Calculated properties

Formula; Symmetry; Case; measured; Theory; Remark; Result
MnMg3Se4; P-42m; -; -; r2SCAN+rVV10; -; largest single-site spin moment (m_max) 4.460 Bohr magnetons
CuV2O6 (copper vanadium oxide); P-1; uniaxial strain ε = -0.5% along [001]; unstrained CuV2O6 (triclinic, P-1): ordered moment = 0.72 μB (for Cu, 0 K, powder neutron diffraction with NMR extrapolation); HSEsol; -; largest single-site spin moment (m_max) 0.738 Bohr magnetons
CuNiO2 (copper nickel oxide); C2/m; ε_biax = +1% in the (001) plane, all other strains zero; -; r2SCAN+SOC; doubtful; "largest single-site spin moment (m_max) 1.538 Bohr magnetons; maximum absolute local orbital moment 0.076 Bohr magnetons"
pyrophanite (MnTiO3); R-3; -; ordered moment = 4.55 μB (trigonal, for Mn, 4.2 K); PBEsol; -; largest single-site spin moment (m_max) 3.999 Bohr magnetons